Within PET-OMat-S+D3(BJ) (machine-learned potential), AlH3 (aluminum trihydride) (Pnnm) (-4.5% biaxial strain in the (010) plane) is found to have a V/N of 9 A^3/atom. In the lab, unstrained AlH3 (Pnnm) shows a volume of 9.52 Å³/atom (293 K, diffraction). Within PBE, SnSi2C3 (I-4m2) is found to have a V/N of 12 A^3/atom. Bi2Sb2SeTe5 (R3m) was studied in SevenNet-0+D3(BJ) (machine-learned potential), where its V/N equals 32 A^3/atom. CdHgS2 (P3m1) (+0.8% biaxial strain in the (10-10) plane) was studied in Stillinger-Weber (force field), where its V/N equals 25 A^3/atom. Within PBE+U, EuPdRhGe2 (P4/nmm) is found to have a V/N of 19 A^3/atom. Within rigid-ion Morse (force field), GeSiO4 (P21212) is found to have a V/N of 9 A^3/atom. Au3Cd (Fm-3m) was studied in PBEsol, where its V/N equals 18 A^3/atom. In experiments on Au3Cd (P4/mmm), the volume is 17.46 Å³/atom (diffraction). Within PET-OMAD-S (machine-learned potential), TaTi2PdSi4 (Pmmm) (at 10 GPa) is found to have a V/N of 14 A^3/atom. Within PET-OMat-S (machine-learned potential), GdFeO3-type barium zirconium trisulfide (-3% biaxial strain in the (010) plane) is found to have a V/N of 25 A^3/atom. Within EAM (force field), TiTa (Cmmm) (+1.2% uniaxial strain along [100]) is found to have a V/N of 18 A^3/atom. Within LDA, PbCdSe2 (P-6m2) is found to have a V/N of 32 A^3/atom. In5P2As3 (R3m) was studied in PBEsol, where its V/N equals 27 A^3/atom. Within CHGNet 0.3.0 (machine-learned potential), ScGa2AlO6 (R3) (-3% biaxial strain in the (0001) plane) is found to have a V/N of 10 A^3/atom. quartz (silicon(IV) oxide) (P3221) was studied in PBEsol, where its V/N equals 13 A^3/atom. In the lab, it shows a volume of 12.56 Å³/atom (diffraction). Within PBEsol, TiCu (R-3m) is found to have a V/N of 14 A^3/atom. In experiments on TiCu (P4/mmm), the volume is 14.08 Å³/atom (diffraction). MoP (molybdenum monophosphide) (P-6m2) was studied in SevenNet-0 (machine-learned potential), where its V/N equals 15 A^3/atom. In experiments on it, the volume is 14.35 Å³/atom (diffraction).